Simulation summary

LaGaSe₃ (C2/m) was studied in r2SCAN+rVV10 shifted to the HSE06 gap, where its long-wavelength refractive index equals 2.73, its high-frequency dielectric constant ε_∞ equals 7.47, its refractive index at 589 nm equals 3.02, its birefringence in the long-wavelength limit equals 0.142, its optical birefringence at 589 nm equals 0.192 and its direct optical absorption onset E_onset at 1 μm⁻¹ equals 2.44 eV.
Within r2SCAN+rVV10 shifted to the HSE06 gap, PbInBr₂F (Pmmn) is found to have a long-wavelength refractive index of 2.25, a high-frequency dielectric constant ε_∞ of 5.06, a refractive index at 589 nm of 2.40, a birefringence in the long-wavelength limit of 0.135, an optical birefringence at 589 nm of 0.173 and a reciprocal dispersive power of 10.
RaMg₂Bi₂ (P3̄m1) was studied in r2SCAN+rVV10 shifted to the HSE06 gap, where its long-wavelength refractive index equals 3.32, its high-frequency dielectric constant ε_∞ equals 11.0, its refractive index at 589 nm equals 4.27, its birefringence in the long-wavelength limit equals 0.042, its optical birefringence at 589 nm equals 0.401 and its direct optical absorption onset E_onset at 1 μm⁻¹ equals 1.01 eV.
Na₄BaBi₂ (R3̄m) was studied in r2SCAN+rVV10 shifted to the HSE06 gap, where its long-wavelength refractive index equals 3.22, its high-frequency dielectric constant ε_∞ equals 10.3, its refractive index at 589 nm equals 4.50, its birefringence in the long-wavelength limit equals 0.065, its optical birefringence at 589 nm equals 1.205 and its direct optical absorption onset E_onset at 1 μm⁻¹ equals 0.74 eV.
Cs₂WBr₂Cl₄ (I4/mmm) was studied in r2SCAN+U+rVV10 shifted to the HSE06 gap, where its long-wavelength refractive index equals 1.92, its high-frequency dielectric constant ε_∞ equals 3.70, its refractive index at 589 nm equals 2.01, its birefringence in the long-wavelength limit equals 0.003, its optical birefringence at 589 nm equals 0.022 and its direct optical absorption onset E_onset at 1 μm⁻¹ equals 3.19 eV.
AlPO₄ (P1̄) was studied in r2SCAN shifted to the HSE06 gap, where its long-wavelength refractive index equals 1.35, its high-frequency dielectric constant ε_∞ equals 1.82, its refractive index at 589 nm equals 1.35, its birefringence in the long-wavelength limit equals 0.002, its optical birefringence at 589 nm equals 0.002 and its reciprocal dispersive power equals 85. In the lab, AlPO4 (P3221) shows an electronic permittivity of 2.32 (in the basal plane, optical value quoted from Weber's handbook). In the lab, AlPO4 (berlinite, P3121) shows a refractive index of 1.524 (at 589 nm).
Within r2SCAN shifted to the HSE06 gap, Fr₃PdF₅ (P4/mbm) is found to have a long-wavelength refractive index of 1.60, a high-frequency dielectric constant ε_∞ of 2.57, a refractive index at 589 nm of 1.62, a birefringence in the long-wavelength limit of 0.013, an optical birefringence at 589 nm of 0.014 and a reciprocal dispersive power of 60.
Within r2SCAN+rVV10 shifted to the HSE06 gap, Cs4ZnBi2 (C2221) is found to have a long-wavelength refractive index of 2.61, a high-frequency dielectric constant ε_∞ of 6.82, a refractive index at 589 nm of 3.55, a birefringence in the long-wavelength limit of 0.570, an optical birefringence at 589 nm of 1.509 and a direct optical absorption onset E_onset at 1 μm⁻¹ of 1.45 eV.
V₂IBr₅ (P1) was studied in r2SCAN+U+rVV10 shifted to the HSE06 gap, where its long-wavelength refractive index equals 2.16, its high-frequency dielectric constant ε_∞ equals 4.66, its refractive index at 589 nm equals 2.39, its birefringence in the long-wavelength limit equals 0.210, its optical birefringence at 589 nm equals 0.379 and its direct optical absorption onset E_onset at 1 μm⁻¹ equals 2.28 eV.
Bi₇Ti₄TaO₂₁ (C2) was studied in r2SCAN shifted to the HSE06 gap, where its long-wavelength refractive index equals 2.36, its high-frequency dielectric constant ε_∞ equals 5.55, its refractive index at 589 nm equals 2.44, its birefringence in the long-wavelength limit equals 0.050, its optical birefringence at 589 nm equals 0.059 and its reciprocal dispersive power equals 23.
NaAuO₂ (Cmcm) was studied in r2SCAN shifted to the HSE06 gap, where its long-wavelength refractive index equals 2.04, its high-frequency dielectric constant ε_∞ equals 4.15, its refractive index at 589 nm equals 2.11, its birefringence in the long-wavelength limit equals 0.521, its optical birefringence at 589 nm equals 0.581 and its reciprocal dispersive power equals 21.
Within r2SCAN shifted to the HSE06 gap + spin-orbit coupling, AgBiF4 (P4/mmm) is found to have a long-wavelength refractive index of 1.78, a high-frequency dielectric constant ε_∞ of 3.18, a refractive index at 589 nm of 1.82, a birefringence in the long-wavelength limit of 0.005, an optical birefringence at 589 nm of 0.001 and a reciprocal dispersive power of 33.
Within r2SCAN+rVV10 shifted to the HSE06 gap, BaLaAgS₃ (Pnma) is found to have a long-wavelength refractive index of 2.49, a high-frequency dielectric constant ε_∞ of 6.20, a refractive index at 589 nm of 2.67, a birefringence in the long-wavelength limit of 0.025, an optical birefringence at 589 nm of 0.013 and a direct optical absorption onset E_onset at 1 μm⁻¹ of 2.58 eV.
Within r2SCAN shifted to the HSE06 gap, Ra₂PtH₆ (Cmce) is found to have a long-wavelength refractive index of 2.22, a high-frequency dielectric constant ε_∞ of 4.93, a refractive index at 589 nm of 2.39, a birefringence in the long-wavelength limit of 0.165, an optical birefringence at 589 nm of 0.299 and a reciprocal dispersive power of 7.2.
SrLaAlS4 (P21/m) was studied in r2SCAN shifted to the HSE06 gap, where its long-wavelength refractive index equals 2.26, its high-frequency dielectric constant ε_∞ equals 5.11, its refractive index at 589 nm equals 2.36, its birefringence in the long-wavelength limit equals 0.048, its optical birefringence at 589 nm equals 0.042 and its reciprocal dispersive power equals 17.
Within r2SCAN+rVV10 shifted to the HSE06 gap, CsRb3K2Bi2 (P3m1) is found to have a long-wavelength refractive index of 2.76, a high-frequency dielectric constant ε_∞ of 7.64, a refractive index at 589 nm of 2.25, a birefringence in the long-wavelength limit of 0.153, an optical birefringence at 589 nm of 0.197 and a direct optical absorption onset E_onset at 1 μm⁻¹ of 0.69 eV.
beta-MgMoO₄ was studied in r2SCAN shifted to the HSE06 gap, where its long-wavelength refractive index equals 1.94, its high-frequency dielectric constant ε_∞ equals 3.75, its refractive index at 589 nm equals 1.98, its birefringence in the long-wavelength limit equals 0.033, its optical birefringence at 589 nm equals 0.037 and its reciprocal dispersive power equals 30. In the lab, MgMoO4 (C2/m) shows a refractive index of 1.82 (powder, at 589 nm, least principal value, grain immersion in white light).
Tl2TbBiS4 (P2/m) was studied in r2SCAN+rVV10 shifted to the HSE06 gap, where its long-wavelength refractive index equals 3.04, its high-frequency dielectric constant ε_∞ equals 9.26, its refractive index at 589 nm equals 3.59, its birefringence in the long-wavelength limit equals 0.080, its optical birefringence at 589 nm equals 0.216 and its direct optical absorption onset E_onset at 1 μm⁻¹ equals 1.94 eV.
SeBrCl₃ (Cc) was studied in r2SCAN+rVV10 shifted to the HSE06 gap, where its long-wavelength refractive index equals 2.32, its high-frequency dielectric constant ε_∞ equals 5.40, its refractive index at 589 nm equals 2.50, its birefringence in the long-wavelength limit equals 0.144, its optical birefringence at 589 nm equals 0.168 and its reciprocal dispersive power equals 9.4.
Within r2SCAN shifted to the HSE06 gap, CuZnGe2O6 (C2/c) is found to have a long-wavelength refractive index of 1.84, a high-frequency dielectric constant ε_∞ of 3.37, a refractive index at 589 nm of 1.86, a birefringence in the long-wavelength limit of 0.050, an optical birefringence at 589 nm of 0.053 and a reciprocal dispersive power of 41.
Within r2SCAN+U shifted to the HSE06 gap, ZnTi₂(PO₄)₃ (R3̄c) is found to have a long-wavelength refractive index of 2.80, a high-frequency dielectric constant ε_∞ of 7.84, a refractive index at 589 nm of 1.76, a birefringence in the long-wavelength limit of 2.161, an optical birefringence at 589 nm of 0.339 and a direct optical absorption onset E_onset at 1 μm⁻¹ of 0.47 eV.
CrPSe₂S₂ (C2/m) was studied in r2SCAN+rVV10 shifted to the HSE06 gap, where its long-wavelength refractive index equals 2.72, its high-frequency dielectric constant ε_∞ equals 7.39, its refractive index at 589 nm equals 3.05, its birefringence in the long-wavelength limit equals 0.420, its optical birefringence at 589 nm equals 0.620 and its direct optical absorption onset E_onset at 1 μm⁻¹ equals 2.47 eV.
Ba₂CeF₈ (C2/m) was studied in r2SCAN shifted to the HSE06 gap, where its long-wavelength refractive index equals 1.63, its high-frequency dielectric constant ε_∞ equals 2.67, its refractive index at 589 nm equals 1.66, its birefringence in the long-wavelength limit equals 0.030, its optical birefringence at 589 nm equals 0.033 and its reciprocal dispersive power equals 35.
Within r2SCAN+rVV10 shifted to the HSE06 gap, TeSe (Fddd) is found to have a long-wavelength refractive index of 2.67, a high-frequency dielectric constant ε_∞ of 7.12, a refractive index at 589 nm of 3.06, a birefringence in the long-wavelength limit of 0.582, an optical birefringence at 589 nm of 0.706 and a direct optical absorption onset E_onset at 1 μm⁻¹ of 1.33 eV. In experiments on TeSe (phase not stated), the refractive index is 2.8 (film, at 550 nm).
Within r2SCAN shifted to the HSE06 gap, Bi₄V₂O₁₁ (P2₁/c) is found to have a long-wavelength refractive index of 2.33, a high-frequency dielectric constant ε_∞ of 5.43, a refractive index at 589 nm of 2.44, a birefringence in the long-wavelength limit of 0.030, an optical birefringence at 589 nm of 0.039 and a reciprocal dispersive power of 17. As measured, Bi2VO5.5 (alloy) has a refractive index of 2.4 (film, at 532 nm).
Within r2SCAN+rVV10 shifted to the HSE06 gap, C₁₀H₁₀ClN₃O₂S (P1̄) is found to have a long-wavelength refractive index of 1.91, a high-frequency dielectric constant ε_∞ of 3.64, a refractive index at 589 nm of 2.07, a birefringence in the long-wavelength limit of 0.652, an optical birefringence at 589 nm of 0.963 and a direct optical absorption onset E_onset at 1 μm⁻¹ of 2.71 eV.
Within r2SCAN shifted to the HSE06 gap, Na₃VS₄ (P4̄2₁c) is found to have a long-wavelength refractive index of 2.30, a high-frequency dielectric constant ε_∞ of 5.30, a refractive index at 589 nm of 2.61, a birefringence in the long-wavelength limit of 0.018, an optical birefringence at 589 nm of 0.055 and a direct optical absorption onset E_onset at 1 μm⁻¹ of 2.55 eV.
C₁₈H₁₆N₂PtS₂ (Cc) was studied in r2SCAN+rVV10 shifted to the HSE06 gap, where its long-wavelength refractive index equals 2.02, its high-frequency dielectric constant ε_∞ equals 4.07, its refractive index at 589 nm equals 2.15, its birefringence in the long-wavelength limit equals 0.488, its optical birefringence at 589 nm equals 0.627 and its reciprocal dispersive power equals 7.7.
Rb2NiP2 (Cmcm) was studied in r2SCAN+rVV10 shifted to the HSE06 gap, where its long-wavelength refractive index equals 2.54, its high-frequency dielectric constant ε_∞ equals 6.45, its refractive index at 589 nm equals 3.05, its birefringence in the long-wavelength limit equals 0.338, its optical birefringence at 589 nm equals 0.739 and its direct optical absorption onset E_onset at 1 μm⁻¹ equals 2.28 eV.
Within r2SCAN+rVV10 shifted to the HSE06 gap, C8H16Cl2N2OPtS (P-1) is found to have a long-wavelength refractive index of 1.76, a high-frequency dielectric constant ε_∞ of 3.10, a refractive index at 589 nm of 1.79, a birefringence in the long-wavelength limit of 0.201, an optical birefringence at 589 nm of 0.219 and a reciprocal dispersive power of 36.
Within r2SCAN shifted to the HSE06 gap, K4Ti3S14 (C2/c) is found to have a long-wavelength refractive index of 2.37, a high-frequency dielectric constant ε_∞ of 5.63, a refractive index at 589 nm of 2.67, a birefringence in the long-wavelength limit of 0.214, an optical birefringence at 589 nm of 0.516 and a direct optical absorption onset E_onset at 1 μm⁻¹ of 2.24 eV.
Within r2SCAN+rVV10 shifted to the HSE06 gap, RbLaMnS₃ (Cmcm) is found to have a long-wavelength refractive index of 2.12, a high-frequency dielectric constant ε_∞ of 4.52, a refractive index at 589 nm of 2.22, a birefringence in the long-wavelength limit of 0.167, an optical birefringence at 589 nm of 0.210 and a reciprocal dispersive power of 15.